Simulation summary

| Compound | Symmetry | Case | Theory | Remark | Highest optical phonon frequency at Γ [cm⁻¹] | lab value |
|---|---|---|---|---|---|---|
| cubic SrGeBr6 | Fm-3m, No. 225 | - | PBEsol | without LO-TO splitting | 205 | - |
| tetragonal TaCuRhZn | I-4m2, No. 119 | - | SevenNet-l3i5 (machine-learned potential) | without LO-TO splitting | 176 | - |
| L12 TiAl3 | Pm-3m, No. 221 | - | PBEsol | without LO-TO splitting | 353 | - |
| hexagonal Nb4AlGeC2 | P-6m2, No. 187 | - | PBEsol | without LO-TO splitting | 640 | - |
| Li2BaHfO4 | I-42m | - | MACE-MPA-0 (machine-learned potential) | without LO-TO splitting | 666 | - |
| tetragonal Ag2CdI4 | I-42m, No. 121 | - | PET-OMat-S (machine-learned potential) | without LO-TO splitting | 132 | - |
| stannite Cu2ZnSnSe4 | - | [110] axis strained by -2.4%, remaining dimensions unchanged | PET-OMAD-S (machine-learned potential) | without LO-TO splitting | 231 | unstrained Cu2ZnSnSe4 (I-4): highest zone-centre phonon = 236 cm⁻¹ (powder, Raman) |
| tetragonal HfSnS4 | I-4, No. 82 | - | PET-OMat-S (machine-learned potential) | without LO-TO splitting | 375 | - |
| rhombohedral MgZn4S5 | R3m, No. 160 | - | PET-OMAD-S+D3(BJ) (machine-learned potential) | without LO-TO splitting | 419 | - |
| trigonal ZrSnSSe3 | P3m1, No. 156 | at 1.5 GPa | PET-MAD-S 1.6+D3(BJ) (machine-learned potential) | without LO-TO splitting | 308 | - |
| GeSe | Pmn21 | - | rVV10 | without LO-TO splitting | 160 | GeSe (gamma, hexagonal layered, P63mc): highest zone-centre phonon = 269 cm⁻¹ (Raman spectroscopy) |
| MgScAuCu | F-43m | - | PBEsol | without LO-TO splitting | 265 | - |
| rhombohedral CdMn2TiO6 | R3, No. 146 | at the lattice parameters of CdMn2SnO6 | PBEsol | without LO-TO splitting | 586 | - |
| orthorhombic Mg3V2O8 | Cmce, No. 64 | - | PBEsol | without LO-TO splitting | 911 | - |
| rhombohedral In3AlAs4 | R3m, No. 160 | uniaxially strained by +1.6% along [11-20] | PBEsol | without LO-TO splitting | 348 | - |
| trigonal Sc3C2 | P-3m1, No. 164 | at 10 GPa | r2SCAN | without LO-TO splitting | 593 | - |